DFT results

* Ti$_3$CN$_2$ (P$\bar{3}$m1, No. 164), neutral nitrogen vacancy defect, 24-atom supercell: r²SCAN+D3(BJ) density of states within about 0.4 eV of the Fermi level 0.353 states/eV per atom
* zirconium disilicide (C2/c, No. 15), substitutional yttrium on the zirconium site, sublattice concentration 1/10: rev-vdW-DF2 density of states within about 0.4 eV of the Fermi level 0.219 states/eV per atom
* copper monoxide (P4$_2$/mmc, No. 131), neutral oxygen self-interstitial, 32-atom supercell: GGA-PBEsol density of states within about 0.4 eV of the Fermi level 0.512 states/eV per atom
* tin lead germanide (SnPbGe$_2$) (Pm, No. 6): GGA-PBEsol density of states within about 0.4 eV of the Fermi level 0.228 states/eV per atom, highest zone-centre vibration of the computed cell 242.7 cm⁻¹
* Cu$_2$Ag$_2$In$_3$Sn intermetallic (Pmm2, No. 25): LDA density of states within about 0.4 eV of the Fermi level 0.343 states/eV per atom
* hafnium zirconium titanium nitride (Hf$_2$ZrTiN$_4$) (Pmm2, No. 25), neutral hafnium vacancy defect (site 1 of 2), 32-atom supercell: GGA-PBE density of states within about 0.4 eV of the Fermi level 0.358 states/eV per atom
* CrMoCN (P3m1, No. 156), substitutional antimony on the molybdenum site, sublattice concentration 1/9: r²SCAN density of states within about 0.4 eV of the Fermi level 0.488 states/eV per atom, spin polarisation near the Fermi level 22.87 %, net spin moment of the cell 9.685 μB, largest spin moment on one atom 1.742 μB
* moly disilicide (Fmmm, No. 69), ε$_{biaxial}$ = +0.75%, strain plane (110): SCAN density of states within about 0.4 eV of the Fermi level 0.097 states/eV per atom
* molybdenum cobalt silicide (MoCoSi) (F$\bar{4}$3m, No. 216), substitutional aluminum on the silicon site, 25% Al-doped: WC (remark: doubtful: the average over energy may be far from the value at the Fermi level itself, and can even change the other way) density of states within about 0.4 eV of the Fermi level 0.936 states/eV per atom, spin polarisation near the Fermi level 4.81 %
* hcp elemental ruthenium (P6$_3$/mmc, No. 194), neutral vacancy, 36-atom supercell: GGA-PBE density of states within about 0.4 eV of the Fermi level 0.888 states/eV per atom
* Sn4S4SeTe3 (Cm): GGA-PBE density of states within about 0.4 eV of the Fermi level 0.230 states/eV per atom
* silver tantalum antimonide (AgTa$_2$Sb$_3$) (P$\bar{4}$m2, No. 115): GGA-PBE density of states within about 0.4 eV of the Fermi level 0.488 states/eV per atom
* Hf3TiN2 (Cc), Bi substituting for Ti, 1 in 6: GGA-PBE density of states within about 0.4 eV of the Fermi level 0.530 states/eV per atom
* CaHfCd$_6$ intermetallic (P4/mmm, No. 123), neutral hafnium vacancy defect, 32-atom supercell: GGA-PBEsol density of states within about 0.4 eV of the Fermi level 0.607 states/eV per atom
* ReRu intermetallic (R$\bar{3}$m, No. 166), neutral ruthenium-on-rhenium antisite defect, 32-atom supercell: GGA-PBEsol density of states within about 0.4 eV of the Fermi level 0.960 states/eV per atom
* NbSi2C3 (P3m1), P substituting for C (next to 1 Nb and 3 Si), 1 in 12: GGA-PBEsol density of states within about 0.4 eV of the Fermi level 0.320 states/eV per atom
* CsOs2O6 (I41/amd): GGA-PBEsol (remark: doubtful: the average over energy may be far from the value at the Fermi level itself, and can even change the other way) density of states within about 0.4 eV of the Fermi level 0.595 states/eV per atom
* TaNb$_{14}$C$_6$N$_9$ (Cm, No. 8): r²SCAN+SOC density of states within about 0.4 eV of the Fermi level 0.430 states/eV per atom
* YCoGa$_5$ intermetallic (P4/mmm, No. 123), substitutional zirconium on the yttrium site, sublattice concentration 1/4: GGA-PBEsol density of states within about 0.4 eV of the Fermi level 0.345 states/eV per atom
* In$_2$SbBi (P4mm, No. 99): revPBE density of states within about 0.4 eV of the Fermi level 0.314 states/eV per atom
* NbWS4 (R3m), Fe substituting for Nb, 1 in 4: vdW-DF-cx (remark: doubtful) density of states within about 0.4 eV of the Fermi level 0.143 states/eV per atom
* Li$_2$PdIn intermetallic (F$\bar{4}$3m, No. 216), neutral lithium-on-palladium antisite defect, 32-atom supercell: GGA-PBEsol density of states within about 0.4 eV of the Fermi level 0.372 states/eV per atom
* GeC$_2$Si$_5$ (Amm2, No. 38): GGA-PBE density of states within about 0.4 eV of the Fermi level 0.171 states/eV per atom
* tungsten titanium molybdenum silicide (W$_2$TiMoSi$_8$) (P$\bar{1}$, No. 2): rVV10 density of states within about 0.4 eV of the Fermi level 0.286 states/eV per atom
* hafnium titanium silicide (HfTi$_3$Si$_8$) (C222, No. 21), neutral hafnium-on-titanium antisite defect (site 1 of 2), 24-atom supercell: LDA density of states within about 0.4 eV of the Fermi level 0.329 states/eV per atom
* AuCuSn$_2$ intermetallic (P$\bar{6}$m2, No. 187), neutral gold-on-tin antisite defect (next to 3 Au and 3 Cu), 32-atom supercell: GGA-PBEsol density of states within about 0.4 eV of the Fermi level 0.342 states/eV per atom
* indium gallium telluride (InGaTe$_2$) (R$\bar{3}$m, No. 166), substitutional cadmium on the indium site, sublattice concentration 1/13: r²SCAN density of states within about 0.4 eV of the Fermi level 0.379 states/eV per atom
* Mg (Fm-3m), neutral C interstitial, 27-atom cell: LAK density of states within about 0.4 eV of the Fermi level 0.368 states/eV per atom
* CdO (Fm-3m), neutral O vacancy, 32-atom cell: r²SCAN density of states within about 0.4 eV of the Fermi level 0.022 states/eV per atom
* lithium manganese arsenide (LiMnAs) (P4/nmm, No. 129): GGA-PBEsol (remark: not the ground state) density of states within about 0.4 eV of the Fermi level 0.621 states/eV per atom, spin polarisation near the Fermi level -26.37 %, largest spin moment on one atom 1.677 μB; vs measured: LiMnAs (tetragonal, antiferromagnetic, P4/nmm): ordered moment 3.72 μB (for Mn, 1.6 K, neutron powder diffraction)
* AlB2-type manganese diboride, neutral boron vacancy defect, 24-atom supercell: GGA-PBE density of states within about 0.4 eV of the Fermi level 0.335 states/eV per atom, net spin moment of the cell 0.000 μB, largest spin moment on one atom 2.211 μB
* hafnium zirconium titanium nitride (HfZr$_2$Ti$_2$N$_5$) (C2/m, No. 12): GGA-PBE density of states within about 0.4 eV of the Fermi level 0.403 states/eV per atom